DFT results

According to r²SCAN+D3(BJ), HfS8Sn3 in P3m1 (on the lattice of TiSn3S8) has a calculated minimum direct band gap of 1.938 eV.
At the HISS level, thiourea (CH4N2S) phase VI in Pnma (at 3 GPa) shows a calculated minimum direct band gap of 4.764 eV and a direction-averaged hole mass mh (harmonic mean) of 1.448 mₑ.
According to PBEsol, B2BaO7Sc2 in Cmcm has a calculated minimum direct band gap of 4.834 eV.
At the HSE06 level, wurtzite-stannite copper zinc germanium sulfide (+1.6% uniaxial strain along [010]) shows a calculated minimum direct band gap of 1.831 eV. When unstrained Cu2ZnGeS4 (Pmn21) is measured, the smallest direct gap is 2.38 eV (300 K, electrolyte electroreflectance).
At the HSE06 level, PtI2Br in C2/c (-2% biaxial strain in the (001) plane) shows a calculated minimum direct band gap of 1.054 eV.
According to r²SCAN+rVV10, PbS3 in P21/m has a calculated minimum direct band gap of 0.473 eV.
According to HSE06@PBE, BaAl2ZrO6 in P4/mmm (at 10 GPa) has a calculated minimum direct band gap of 4.099 eV.
According to r²SCAN, ordered Si0.5Ge0.5 in P-6m2 (+1.5% biaxial strain in the (10-10) plane, other dimensions held) has a calculated minimum direct band gap of 0.880 eV.
According to r²SCAN, niobium pentoxide (Nb2O5) in Pbam (remark: doubtful) has a calculated minimum direct band gap of 3.009 eV. In experiments on Nb2O5 (orthorhombic T-phase, Pbam), the band gap is 3.42 eV (powder, UV-vis spectroscopy).
According to r²SCAN, AgCl3Na2 in P-3m1 (on the lattice of KNa2Cl3) has a calculated minimum direct band gap of 3.233 eV.
According to HSE06, GaO3Sc in P63/mmc (on the lattice of ScInO3) has a calculated minimum direct band gap of 2.956 eV.
At the WC level, O12Ti3Y4 in R-3 shows a calculated minimum direct band gap of 2.881 eV.